DFT results

SnInCu3Se2 in R-3m, rhombohedral / GGA-PBEsol (remark: without LO-TO splitting) / maximum zone-center phonon frequency (no LO-TO splitting): 276 1/cm
SnSr3BaGe3 in Pmm2, orthorhombic / PET-MAD-S 1.6 (machine-learned potential) (remark: without LO-TO splitting) / maximum zone-center phonon frequency (no LO-TO splitting): 188 1/cm
ZnBe3S2Se2 in R3m, rhombohedral / r²SCAN / average volume per atom: 17.1 Å^3/atom
Pd2ZrHf3 in P4mm, tetragonal / PET-OMat-S (machine-learned potential) / shear modulus (VRH average): 39.88 GPa / E_VRH: 108.2 GPa / single-crystal elastic constant C11: 186.6 GPa / single-crystal elastic constant C12: 86.77 GPa / single-crystal elastic constant C13: 114.5 GPa / single-crystal elastic constant C33: 132.7 GPa
Cu2BeSiTe4 in I-4, tetragonal / HLE17 / average electron effective mass: 0.29 m_e
TaNi5 in P-62m, -1.5% uniaxial strain along [0001] / optB86b-vdW / density of states N(E) averaged over approximately E_F ± 0.2 eV: 0.755 states/eV per atom / strain energy E_s: 2.415 meV atom⁻¹ / uniaxial stress (+ tensile, − compressive): -4.515 GPa
NiCsH in Cmcm, orthorhombic / r²SCAN (remark: doubtful) / b-axis lattice constant: 9.687 Å
AlW3Ta4 in Pmmm, orthorhombic / EAM (force field) / wavenumber of the lowest-lying optical phonon at the Brillouin zone centre (negative if imaginary): 59.68 1/cm
GeTa3C3Sn in Amm2, orthorhombic / LDA / heat of formation: 0.40 eV atom⁻¹
Cu2SiS3 in Imm2, orthorhombic / HISS / calculated band gap: 1.69 eV; vs lab value: Cu2SiS3 (Cc): band gap = 2.56 eV (powder)
MoRh in P4/mmm / revTPSS / density of states N(E) averaged over approximately E_F ± 0.4 eV: 0.639 states/eV per atom
AlIr2Ca2Si in P4mm, tetragonal / TM / density of states N(E) averaged over approximately E_F ± 0.2 eV: 0.464 states/eV per atom
GeSi3 in P-4m2, tetragonal, -1.5% (001) biaxial strain / r²SCAN / strain energy E_s: 5.309 meV atom⁻¹ / mean in-plane stress σ_∥ (positive = tensile): -2.758 GPa
HgMn3S2Te2 in R3m / GGA-PBEsol (remark: not the ground state) / magnetization M: 1.81 μB/atom
Ag3CuNb8 in I4mm, tetragonal / PET-OMAD-S (machine-learned potential) / polycrystalline transverse sound velocity: 2.006 km s⁻¹ / Debye temperature from elastic wave velocities: 262.9 K
wurtzite zinc(II) selenide / r²SCAN / lattice thermal conductivity (κ_xx + κ_yy + κ_zz)/3 at room temperature: 17.69 W/(m·K) / lattice thermal conductivity perpendicular to the c axis at room temperature: 17.36 W/(m·K) / κ_L,c(300 K): 18.36 W/(m·K) / orientation-averaged phonon thermal conductivity at room temperature for isotopically pure material: 18.71 W/(m·K); vs lab value: ZnSe (F-43m): thermal conductivity = 0.19 W/(cm K), or 19 W/(m K) (298 K); ZnSe (cubic, F-43m): thermal conductivity = 18 W/(m K) (single crystal)
AlNbO4 in Pnc2 / TASK / hole effective mass (harmonic mean over directions): 2.022 m_e
GaAu2 in P63/mmc, hexagonal / LDA / density of states N(E) averaged over approximately E_F ± 0.2 eV: 0.291 states/eV per atom
HgCd2S2Se in P1, triclinic / rVV10 / density ρ: 6.476 g cm⁻³ / mean nearest-neighbour (NN) spacing: 2.524 Å / lattice parameter a: 4.119 Å / b-axis lattice constant: 7.257 Å / c-axis length: 10.50 Å / mean separation ⟨d⟩ between mercury and its 2 closest neighbors: 2.499 Å
CuNi in Pm-3m, cubic / r²SCAN (remark: without LO-TO splitting) / maximum zone-center phonon frequency (no LO-TO splitting): 273 1/cm
YFrTe2 in P63/mmc, hexagonal / PET-MAD-S 1.6 (machine-learned potential) / heat of formation: -1.62 eV atom⁻¹
AlGa2Sb3 in I-4m2, tetragonal / r²SCAN / average volume per atom: 29.1 Å^3/atom
MgCdS2 in I-42d / r²SCAN (remark: without LO-TO splitting) / maximum zone-center phonon frequency (no LO-TO splitting): 352 1/cm
CdZn3Pd3Ba3Si2 in Cm, monoclinic / GGA-PBEsol / density ρ: 6.370 g cm⁻³ / mean nearest-neighbour (NN) spacing: 2.668 Å / lattice parameter a: 7.642 Å / b-axis lattice constant: 13.25 Å / c-axis length: 6.189 Å / angle between the a and c axes of the conventional cell: 114.3 degrees
Nb2P3 in P-6m2, hexagonal / MACE-MPA-0 (machine-learned potential) / wavenumber of the lowest-lying optical phonon at the Brillouin zone centre (negative if imaginary): 108.6 1/cm
Al3La2Si in Pmm2, orthorhombic / HISS / wavenumber of the lowest-lying optical phonon at the Brillouin zone centre (negative if imaginary): 109.4 1/cm
In2Co in P4/mmm, tetragonal / GGA-PBEsol / bulk modulus B_0: 104 GPa
InMgNiRh in Pmmm, orthorhombic / MACE-MPA-0 (machine-learned potential) (remark: doubtful: the cell and its end members may not have kept one structure) / mixing enthalpy with respect to P4/mmm RhNiMg2 and P4/mmm RhNiIn2: -66.66 meV atom⁻¹
CdBeGe2P4 in I-4, tetragonal / LDA / average volume per atom: 19.1 Å^3/atom
CsNa2LaI6 in R3 / GGA-PBEsol / average volume per atom: 43.8 Å^3/atom
InGaAsBi in P-4m2, tetragonal / GGA-PBEsol / single-crystal elastic constant C33: 69.21 GPa / single-crystal elastic constant C44: 24.60 GPa / Voigt-Reuss-Hill Poisson ratio ν_VRH: 0.313 / longitudinal sound velocity v_l (polycrystalline): 3.384 km s⁻¹ / polycrystalline transverse sound velocity: 1.766 km s⁻¹ / Debye temperature from elastic wave velocities: 189.7 K
LaSr in P4/nmm, tetragonal / GGA-PBEsol / bulk resistivity at room temperature: 86.7 micro-ohm cm